{"compound": "rock salt NbC", "space_group": "Fm-3m", "method": "DFT (PBEsol)", "density of states within about 0.4 eV of the Fermi energy [states/eV per atom]": 0.374}
{"compound": "BiCdO2Cl", "space_group": "P2_1/m", "method": "PBE+D3(BJ)", "V/N [Å3/atom]": 19.1, "experiment": "volume = 18.65 Å³/atom (293 K, diffraction)"}
{"compound": "Al3CuHf2", "space_group": "R-3m", "system": "Si_Al center, 1 in 12", "method": "DFT (PBE)", "substitution energy E_sub [eV]": -0.25}
{"compound": "CsNC", "space_group": "Amm2", "system": "(010) surface, 11.5 Å film", "method": "r2SCAN meta-GGA", "computed Eg [eV]": 4.93}
{"compound": "Sn4Se5S3", "space_group": "Cm", "system": "ultrathin sheet, 2 layers", "method": "r2SCAN+D3(BJ)-ATM", "remark": "doubtful", "CBM depth below vacuum [eV]": 5.26}
{"compound": "Sr2Na2CS", "space_group": "P-6", "system": "As_S center (site 2 of 3), 1 in 6", "method": "DFT (PBEsol)", "remark": "doubtful", "net μ_spin per cell [μB]": 0.997}
{"compound": "ZrHf5N6O3", "space_group": "Cm", "method": "DFT (PBE)", "remark": "doubtful: it includes the strain energy of another functional's geometry", "formation energy referenced to the Cm phases of Hf2N2O and Zr2N2O [meV atom⁻¹]": 1.993}
{"compound": "AuAg3S2(0001)", "space_group": "R32", "system": "5.5 Å film", "method": "HSE06@PBE", "computed smallest direct gap [eV]": 1.690}
{"compound": "AlIn2As3", "space_group": "P3m1", "method": "DFT (PBE)", "a-axis lattice constant [Å]": 4.264, "unit cell dimension c [Å]": 20.95}
{"compound": "ZnMg3Se4", "space_group": "Cm", "method": "DFT (PBE)", "V/N [Å3/atom]": 26.1}
{"compound": "C54-TiSi2(0 0 1)", "system": "8.5 Å film", "method": "DFT (PBE)", "remark": "doubtful: it includes the strain energy of another functional's geometry", "surface energy [J m-2]": 1.90}
{"compound": "MnP-type CoAs(0 1 0)", "system": "7.0 Å film", "method": "DFT-LDA", "remark": "doubtful: it includes the strain energy of another functional's geometry", "surface energy [J m-2]": 1.64}
{"compound": "InGaZnO4", "space_group": "R3m", "system": "(11-20) surface, 8.3 Å film", "method": "SevenNet-l3i5+D3(BJ) (machine-learned potential)", "surface energy [J m-2]": 1.26}
{"compound": "K2NaLiTa4O12", "space_group": "Amm2", "method": "PW91", "remark": "doubtful: it includes the strain energy of another functional's geometry", "formation energy [eV per atom]": -2.74}
{"compound": "Al2GaScN4", "space_group": "P3m1", "method": "DFT (PBEsol)", "computed largest spacing between adjacent energy levels near the Fermi level [eV]": 2.929, "computed highest occupied to lowest unoccupied eigenvalue gap [eV]": 2.929}
{"compound": "BP", "space_group": "Imm2", "system": "under -1.2% of biaxial strain in the (110) plane", "method": "PW91", "computed largest spacing between adjacent energy levels near the Fermi level [eV]": 1.171, "computed highest occupied to lowest unoccupied eigenvalue gap [eV]": 1.171, "experiment": "unstrained BP (F-43m): band gap = 2.0 eV (300 K)"}
{"compound": "MgGaAlO4", "space_group": "R3m", "system": "N_O center (next to 1 Ga and 3 Mg), 6.25% N", "method": "DFT (PBE)", "a-axis lattice constant [Å]": 3.174, "unit cell dimension c [Å]": 25.86, "mean dopant-site bond length (CN = 4) [Å]": 2.010, "relative change in volume per atom [%]": 1.029}
{"compound": "Na4K4O2I3Cl", "space_group": "Amm2", "method": "DFT-LDA", "remark": "doubtful: it includes the strain energy of another functional's geometry", "formation energy referenced to the I4/mmm phases of K2Na2OI2 and K2Na2OCl2 [meV atom⁻¹]": 10.47}
{"compound": "MoPO5", "space_group": "P4/n", "method": "HSE06 hybrid DFT", "remark": "doubtful", "computed largest spacing between adjacent energy levels near the Fermi level [eV]": 2.414}
{"compound": "WNbB4", "space_group": "P-6m2", "system": "neutral V_Nb center, 48-atom cell", "method": "r2SCAN meta-GGA", "density of states within about 0.4 eV of the Fermi energy [states/eV per atom]": 0.224}
{"compound": "spinel MgRh2O4", "space_group": "Fd-3m", "system": "neutral Rh vacancy, 28-atom cell, from the pure elements", "method": "PET-OMat-S (machine-learned potential)", "defect formation energy [eV]": 1.04}
{"compound": "Al4Ga3In3Sb10", "space_group": "Pm", "method": "PET-OMAD-S (machine-learned potential)", "formation energy [eV per atom]": -0.10}
{"compound": "In4Te2SeS", "space_group": "Pm", "method": "PBE+D3(BJ)", "density ρ [g/cc]": 5.427, "mean NN distance [Å]": 2.669, "a-axis lattice constant [Å]": 7.124, "b-axis length [Å]": 4.157, "unit cell dimension c [Å]": 8.949, "β angle of the conventional unit cell [degrees]": 107.6}
{"compound": "VPtSi", "space_group": "F-43m", "system": "neutral V vacancy, 24-atom cell", "method": "r2SCAN+rVV10", "remark": "doubtful", "density of states within about 0.4 eV of the Fermi energy [states/eV per atom]": 0.492, "spin polarisation near the Fermi level [%]": 70.42, "net μ_spin per cell [μB]": 2.994, "maximum local spin moment [μB]": 0.710}